First-principles data

According to r2SCAN+rVV10, TlNi2S3 [P-3m1] has a volume of 18.5 Å³/atom.
According to r²SCAN, LiNiO₂ [P2₁/c] has a volume of 8.3 Å³/atom.
At the r²SCAN level, AlMoSi [P4/nmm] shows a volume of 14.3 Å³/atom.
At the r²SCAN level, Cl₆K₂S [Fm-3m] shows a volume of 25.8 Å³/atom.
At the r2SCAN+rVV10 level, IRuTcY₂ [P6₃mc] shows a volume of 25.3 Å³/atom.
In the lab, AlCl3 (C2/m) shows a volume of 22.09 Å³/atom (diffraction). According to r2SCAN+rVV10, AlCl₃ [C2/m] has a volume of 22.0 Å³/atom.
At the r²SCAN level, CaGeSb₂ [P4/mmm] shows a volume of 25.2 Å³/atom.
According to optB86b-vdW, TeSe [P3121] has a volume of 29.0 Å³/atom.
Experimentally, BCa2ClN2 (Pnma) has a volume of 16.94 Å³/atom (diffraction). At the r²SCAN level, BCa₂ClN₂ [R-3m] shows a volume of 17.5 Å³/atom.
According to rev-vdW-DF2, IZr [P-3m1] has a volume of 28.6 Å³/atom.
At the r2SCAN+rVV10 level, Br₅Ca₄Sb [C2/m] shows a volume of 32.5 Å³/atom.
At the r²SCAN level, AlCLi [F-43m] shows a volume of 9.8 Å³/atom.
According to r²SCAN, IrSbP [P21/c] has a volume of 18.7 Å³/atom.
According to rev-vdW-DF2, NSr₃ [P6₃/mcm] has a volume of 36.1 Å³/atom.
According to r²SCAN, Be₄C₃V [P6₃/mmc] has a volume of 7.3 Å³/atom.
At the r²SCAN level, HgKSbSe₃ [P2₁3] shows a volume of 37.8 Å³/atom.